Computed values

Crystal	Space group	Case	Method	Remark	Formation enthalpy [eV/atom]	expt.
cubic intermetallic Fe₂MnPt	#225	-	revTPSS	doubtful: it includes the strain energy of another functional's geometry	0.03	-
trigonal intermetallic PdNi₂Cu₂In	#156	-	HSE06	doubtful: it includes the strain energy of another functional's geometry	-0.08	-
GdSbO4	P2/c	-	r2SCAN	doubtful: it includes the strain energy of another functional's geometry	-2.61	-
MnIr2Ge	Fm-3m	-	rSCAN	doubtful: it includes the strain energy of another functional's geometry	-0.31	-
NbVSi3C5	P3m1	-	PBEsol	-	-0.02	-
Fe3Al	I4/mmm	spins ferromagnetic	OFR2	doubtful: it includes the strain energy of another functional's geometry	-0.17	Fe3Al (Fm-3m): formation enthalpy -78 kJ/mol (assessed experimental data)
PtAg3Au3In5	P3m1	-	WC	doubtful: it includes the strain energy of another functional's geometry	-0.01	-
tetragonal indium bismuth telluride (In₂BiTe)	#123	-	PBEsol	-	-0.13	-
orthorhombic intermetallic TiNb₅Co₄Ni₂	#44	-	PET-OMat-S (machine-learned potential)	-	-0.16	-
monoclinic magnesium tin lead telluride (MgSn₂PbTe₄)	#10	-	WC	-	-0.46	-
tetragonal scheelite bismuth vanadium tetraoxide	-	-	PBEsol	-	-1.97	-
rhombohedral HgZn₃S₃Te	#160	-	HSE06	doubtful: it includes the strain energy of another functional's geometry	-0.62	-
Sr2GeF8	C2/m	-	r2SCAN	-	-3.57	-
trigonal lithium chromium sulfide (LiCrS₂)	#164	-	PET-OMat-S (machine-learned potential)	not the ground state	-1.02	-
orthorhombic hafnium titanium vanadium oxide (Hf₂TiVO₈)	#47	-	SOGGA	doubtful: it includes the strain energy of another functional's geometry	-3.07	-
tetragonal intermetallic La₂Ni₄ZnGa₃	#115	-	MACE-MPA-0 (machine-learned potential)	-	-0.52	-
tetragonal intermetallic Ir₃Pt₄Cu	#123	-	r2SCAN+rVV10	-	0.06	-
SrCaF4	Cmcm	-	PBEsol	-	-3.81	-
trigonal yttrium copper phosphide (YCu₃P₂)	#164	-	HSE06	-	-0.70	-
trigonal intermetallic NiPdAu₇	#162	-	vdW-DF-cx	doubtful: it includes the strain energy of another functional's geometry	0.03	-
trigonal Zr₄Si₂CN	#164	-	r2SCAN+D3(BJ)-ATM	-	-1.08	-
tetragonal gold indium antimonide (Au₂InSb)	#123	-	r2SCAN	-	-0.14	-
TaSn2Se4Te2	P3m1	-	r2SCAN+D3(BJ)	-	-0.23	-
trigonal intermetallic Ag₂Au	#164	-	LDA	-	-0.03	-
tetragonal CrGeAl₂	#139	-	PBEsol	-	-0.01	-
tetragonal intermetallic CoRh₆Pd	#123	-	PET-OMat-S (machine-learned potential)	-	0.07	-
trigonal strontium magnesium selenide (Sr₂MgSe₃)	#164	-	r2SCAN	-	-2.01	-
WSb2	Pnnm	-	r2SCAN	-	0.40	-
orthorhombic Ti₂OF₅	#44	-	r2SCAN	-	-3.63	-
monoclinic Ag₂TaPO₆	#12	-	HSE06	-	-1.96	-
monoclinic Cu₂Tl₂SiGeSe₈	#5	-	LDA	doubtful: it includes the strain energy of another functional's geometry	-0.23	-
rhombohedral intermetallic CrFeCo₄Al₂	#166	-	LAK	doubtful: it includes the strain energy of another functional's geometry	-0.20	-